Simulation summary

orthorhombic PtK2I3Br (Amm2); PBE0; computed band gap Eg: 2.89 eV
ZnHg4Se2Te3 (C2/m); OFR2; N(E) within ~0.2 eV of EF: 0.483 states/eV per atom
hexagonal Al2PtIrMg4 (P-6m2), -1% (0001) biaxial strain; r²SCAN; lattice strain Δd/d0 of the (0001) planes: 0.740 %
monoclinic CrGeF4 (C2/c), external pressure of 3 GPa; r²SCAN; atomic volume: 13.3 A^3/atom
rhombohedral PbGe11Si2 (R3m); SOGGA (remark: doubtful: it includes the strain energy of another functional's geometry); heat of formation: 0.09 eV atom⁻¹
MoTe2 (P-6m2), at 2 GPa; r2SCAN+rVV10 (remark: doubtful); optical constant n at 589 nm: 4.140 [measured: MoTe2 (2H, P63/mmc) at ambient pressure: refractive index 3.3 (at 1550 nm, along c, spectroscopic ellipsometry)]
orthorhombic ScHSSe (Cmc2_1), +3% (010) biaxial strain; MN15-L; direction-averaged hole mass mh (harmonic mean): 0.735 m_0; median of the optical transition energies: 5.774 eV
tetragonal TaCaNO2 (P4mm); HSE06; conduction-band effective mass: 0.59 m_0
VIr3 (Pm-3m); PET-OMat-S (machine-learned potential); heat of formation: -0.49 eV atom⁻¹
tetragonal PbAlMn (P4/nmm); LDA (remark: doubtful); lowest optical-branch frequency at the BZ center (negative for an imaginary mode): 74.94 cm⁻¹
tetragonal BiAuSr (P4/nmm); PET-MAD-S 1.6 (machine-learned potential); relative total energy (P-6m2 phase taken as zero): 70.93 meV per atom
monoclinic InSe (C2/m), -0.5% (100) biaxial strain; HSE06+D3; energy difference ΔE with respect to the unstrained lattice: 0.221 meV per atom; average of the two in-plane principal stresses (tension taken as positive): -0.228 GPa
Mn3CuAl4 (Pmmm), +2.4% biaxial strain in the (001) plane; MS-B86bl; N(E) within ~0.2 eV of EF: 0.571 states/eV per atom; electron spin polarization in an energy window around EF: -49.16 %; maximum site-projected spin moment: 2.775 Bohr magnetons
hexagonal ZnCuRhY3Mg3 (P-62c); MACE-MPA-0 (machine-learned potential); heat of formation: -0.40 eV atom⁻¹
trigonal B2Al4Sb3As3 (P3m1); PET-OMat-S (machine-learned potential); atomic volume: 22.9 A^3/atom
Pt2Al3 (P-3m1), +1.2% uniaxial strain along [0001]; r²SCAN; atomic volume: 16.0 A^3/atom
orthorhombic Sc5Sb (Cmmm), external pressure of 0.5 GPa; r²SCAN; distance from antimony to the furthest atom in its first coordination sphere: 3.300 Å; relative change in volume ΔV/V0: -0.763 %
trigonal PtSnHfS6 (P3m1); rev-vdW-DF2; computed band gap Eg: 0.61 eV
trigonal Sr3Ga3Ge2TaO14 (P321); HSE06; computed band gap Eg: 5.37 eV
orthorhombic Re2NbWTe8 (Imm2); r2SCAN+rVV10; ρ_calc: 8.860 g cm⁻³; mean nearest-neighbour distance: 2.717 Å; cell length a: 3.654 Å; lattice constant b: 27.25 Å; cell parameter along the c axis: 6.285 Å; mean Nb-site bond distance (CN = 6): 2.784 Å
orthorhombic CdAg2GeSeTe3 (Aem2), Cm chemical order, 42% hetero-pairs; PBEsol; atomic volume: 29.8 A^3/atom
tetragonal NiPdSi (P4/nmm); HSE06; N(E) within ~0.2 eV of EF: 0.109 states/eV per atom; G_VRH: 81.39 GPa; modulus of elasticity (Hill average): 215.4 GPa; stiffness matrix element C11: 257.6 GPa; stiffness matrix element C12: 178.4 GPa; stiffness matrix element C13: 150.5 GPa
orthorhombic AlPt5NiRu (Pmm2); r²SCAN; atomic volume: 14.4 A^3/atom
Sc2MnNi (P4/mmm); r²SCAN; heat of formation: -0.26 eV atom⁻¹